DFT results

Al2 La1 Lu1 O6 [No. 155]
functional: PBE
volumetric mass density: 7.182 g/cm³
mean nearest-neighbour distance: 1.996 Å
a-axis length: 5.350 Å
unit-cell parameter c: 12.98 Å

Ag1 La1 O1 Se1 [No. 156]
functional: PBE
volumetric mass density: 5.915 g/cm³
mean nearest-neighbour distance: 2.482 Å
a-axis length: 4.247 Å
unit-cell parameter c: 6.143 Å
avg. NN distance at the Se site (3 neighbors): 2.542 Å

S1 Se7 Sn4 [No. 6]
functional: PBE+D3(BJ)
volumetric mass density: 5.543 g/cm³
mean nearest-neighbour distance: 2.583 Å
a-axis length: 6.741 Å
cell parameter along the b axis: 4.205 Å
unit-cell parameter c: 11.20 Å
conventional unit-cell parameter β: 90.37 degrees

Hf1 O4 Sn1 [No. 65]
functional: PBE
volumetric mass density: 7.882 g/cm³
mean nearest-neighbour distance: 2.093 Å
a-axis length: 6.847 Å
cell parameter along the b axis: 6.897 Å
unit-cell parameter c: 3.223 Å
avg. NN distance at the Hf site (6 neighbors): 2.091 Å

O5 S1 Sr2 [No. 12]
functional: r²SCAN
volumetric mass density: 3.872 g/cm³
mean nearest-neighbour distance: 1.784 Å
a-axis length: 13.25 Å
cell parameter along the b axis: 5.672 Å
unit-cell parameter c: 7.156 Å
conventional unit-cell parameter β: 113.6 degrees

Nb1 O10 Sb2 Ta1 [No. 6]
functional: PBE
volumetric mass density: 5.679 g/cm³
mean nearest-neighbour distance: 1.935 Å
a-axis length: 3.879 Å
cell parameter along the b axis: 3.921 Å
unit-cell parameter c: 13.03 Å
conventional unit-cell parameter β: 90.13 degrees

Ba3ZrNb2O9 [P4/mmm]
functional: PBEsol
volumetric mass density: 6.601 g/cm³
mean nearest-neighbour distance: 2.218 Å
a-axis length: 4.117 Å
unit-cell parameter c: 12.37 Å
avg. NN distance at the Nb site (6 neighbors): 2.049 Å

Ga2 N1 Sb1 [No. 6]
functional: PBEsol
volumetric mass density: 6.352 g/cm³
mean nearest-neighbour distance: 2.176 Å
a-axis length: 5.966 Å
cell parameter along the b axis: 3.267 Å
unit-cell parameter c: 14.93 Å
conventional unit-cell parameter β: 98.54 degrees

GaP (gallium phosphide)
functional: PBE
volumetric mass density: 4.012 g/cm³
mean nearest-neighbour distance: 2.383 Å
a-axis length: 5.504 Å
avg. NN distance at the P site (4 neighbors): 2.383 Å
lab value: density = 4.13 g/cm³ (cubic -43m), a = 5.448 Å (zincblende, X-ray powder diffraction)

SnSi4 [R3m]
functional: PBEsol
volumetric mass density: 3.391 g/cm³
mean nearest-neighbour distance: 2.394 Å
a-axis length: 3.993 Å
unit-cell parameter c: 49.17 Å
avg. NN distance at the Sn site (4 neighbors): 2.533 Å

Li2 Se2 Ta1 [No. 115]
functional: PBEsol
volumetric mass density: 5.910 g/cm³
mean nearest-neighbour distance: 2.553 Å
a-axis length: 3.830 Å
unit-cell parameter c: 6.757 Å
avg. NN distance at the Ta site (4 neighbors): 2.552 Å

Ge2 O5 Sc2 [No. 164]
functional: r2SCAN+rVV10
volumetric mass density: 4.528 g/cm³
mean nearest-neighbour distance: 2.191 Å
a-axis length: 3.239 Å
unit-cell parameter c: 12.72 Å
avg. NN distance at the Sc site (3 neighbors): 2.003 Å

NaLiTa2O6 [P4/mmm]
functional: PBEsol
volumetric mass density: 6.618 g/cm³
mean nearest-neighbour distance: 2.133 Å
a-axis length: 5.573 Å
unit-cell parameter c: 3.941 Å
avg. NN distance at the Na site (12 neighbors): 2.789 Å

Au4 Cu1 [No. 166]
functional: PBE
volumetric mass density: 16.72 g/cm³
mean nearest-neighbour distance: 2.775 Å
a-axis length: 2.892 Å
unit-cell parameter c: 35.02 Å
avg. NN distance at the Cu site (12 neighbors): 2.795 Å

Ag1 Au2 Sn1 [No. 187]
functional: PBEsol
volumetric mass density: 12.20 g/cm³

cubic Hf3N4 [I-43d]
functional: PBEsol
volumetric mass density: 13.48 g/cm³
mean nearest-neighbour distance: 2.202 Å
a-axis length: 6.631 Å
avg. NN distance at the Hf site (8 neighbors): 2.298 Å
lab value: density = 13.06 g/cm³ (cubic (c-Hf3N4)), a = 6.701 Å (powder X-ray diffraction)

O5 Sb1 Ta1 [No. 6]
functional: PBEsol
volumetric mass density: 6.578 g/cm³
mean nearest-neighbour distance: 1.924 Å
a-axis length: 3.866 Å
cell parameter along the b axis: 3.834 Å
unit-cell parameter c: 6.754 Å
conventional unit-cell parameter β: 105.2 degrees

Au1 Cu3 O2 [No. 166]
functional: PBEsol
volumetric mass density: 8.408 g/cm³

KCuVN2 [P-4m2]
functional: PBEsol
volumetric mass density: 4.028 g/cm³
mean nearest-neighbour distance: 2.133 Å
a-axis length: 3.491 Å
unit-cell parameter c: 6.144 Å
avg. NN distance at the K site (10 neighbors): 3.118 Å

F3 Nb1 Rb1 [No. 221], +2.4% uniaxial strain along [110]
functional: PBE
volumetric mass density: 4.733 g/cm³
mean nearest-neighbour distance: 2.344 Å
shortest bond length from Rb to its first coordination sphere: 3.007 Å
longest Rb bond length in the first coordination shell: 3.154 Å
average strain perpendicular to the loading direction: -1.223 %

Co2PtNi9 [P4/mmm]
functional: PBEsol
volumetric mass density: 10.76 g/cm³
mean nearest-neighbour distance: 2.441 Å
a-axis length: 3.519 Å
unit-cell parameter c: 10.48 Å
avg. NN distance at the Co site (12 neighbors): 2.457 Å

PbAl2SnO6 [P-3m1]
functional: PBE+D3(BJ)
volumetric mass density: 6.448 g/cm³
mean nearest-neighbour distance: 1.941 Å
a-axis length: 3.435 Å
unit-cell parameter c: 12.00 Å
avg. NN distance at the Sn site (6 neighbors): 2.151 Å

Ag3InGa2C3 [P-62m]
functional: PBEsol
volumetric mass density: 7.173 g/cm³
mean nearest-neighbour distance: 2.068 Å
a-axis length: 6.175 Å
unit-cell parameter c: 4.303 Å
avg. NN distance at the Ag site (18 neighbors): 3.325 Å

Zr4CN3 [Pm-3m], -2.4% biaxial strain in the (001) plane
functional: PBEsol
volumetric mass density: 7.525 g/cm³
mean nearest-neighbour distance: 2.236 Å
shortest bond length from C to its first coordination sphere: 2.236 Å
longest C bond length in the first coordination shell: 2.312 Å
relative change in the (001) interplanar spacing: 0.928 %